Simulation summary

| compound | space group | theory | remark | result | lab value |
|---|---|---|---|---|---|
| Ni7Pd3 | C2/m | DFT (r2SCAN) | - | maximum on-site magnetic moment 0.93 μB; saturation magnetic polarisation Js 0.65 T; absolute value of the spin polarization at EF 78 %; energy of the lowest non-ferromagnetic order relative to the ferromagnetic state 44 meV per magnetic atom | - |
| Cs4Se14Ta7 | P63/m | DFT (r2SCAN) | - | maximum on-site magnetic moment 0.28 μB; saturation magnetic polarisation Js 0.00 T; energy of the lowest non-ferromagnetic order relative to the ferromagnetic state -1 meV per magnetic atom | - |
| GdCu8Mg3InSi3Te4Se12 | Pm | DFT (r2SCAN) | the magnetic order is undecided | maximum on-site magnetic moment 6.99 μB; saturation magnetic polarisation Js 0.11 T; energy of the lowest non-ferromagnetic order relative to the ferromagnetic state -1 meV per magnetic atom | - |
| CsTi5O8 | Pm | DFT (r2SCAN) | the magnetic order is undecided | maximum on-site magnetic moment 0.42 μB; saturation magnetic polarisation Js 0.06 T; energy of the lowest non-ferromagnetic order relative to the ferromagnetic state 0.0 meV per magnetic atom | - |
| AlCo4Y | Cmmm | DFT (r2SCAN) | - | maximum on-site magnetic moment 1.85 μB; saturation magnetic polarisation Js 0.00 T; absolute value of the spin polarization at EF 0.00 %; energy of the lowest non-ferromagnetic order relative to the ferromagnetic state -26 meV per magnetic atom | AlCo4Y (alloy, P6/mmm): ordered moment = 1 μB (for Co, 2 K, powder neutron diffraction); AlCo4Y (alloy, P6/mmm): saturation moment per atom = 0.7 μB (4 K, magnetisation to 9 T) |
| double perovskite FeMn2O6Sb | - | r2SCAN+U | - | maximum on-site magnetic moment 4.20 μB; saturation magnetic polarisation Js 0.00 T; energy of the lowest non-ferromagnetic order relative to the ferromagnetic state -39 meV per magnetic atom | FeMn2O6Sb (ilmenite-type, Fe/Sb disordered, R-3): saturation moment per atom = 0.435 μB (ceramic, 10 K, SQUID magnetometry) |
| LiO2V | C2/m | r2SCAN+U | - | maximum on-site magnetic moment 1.48 μB; saturation magnetic polarisation Js 0.00 T; energy of the lowest non-ferromagnetic order relative to the ferromagnetic state -57 meV per magnetic atom | - |
| Cu5GaO23RuV6 | P21 | r2SCAN+U+rVV10 | - | maximum on-site magnetic moment 1.62 μB; saturation magnetic polarisation Js 0.23 T | - |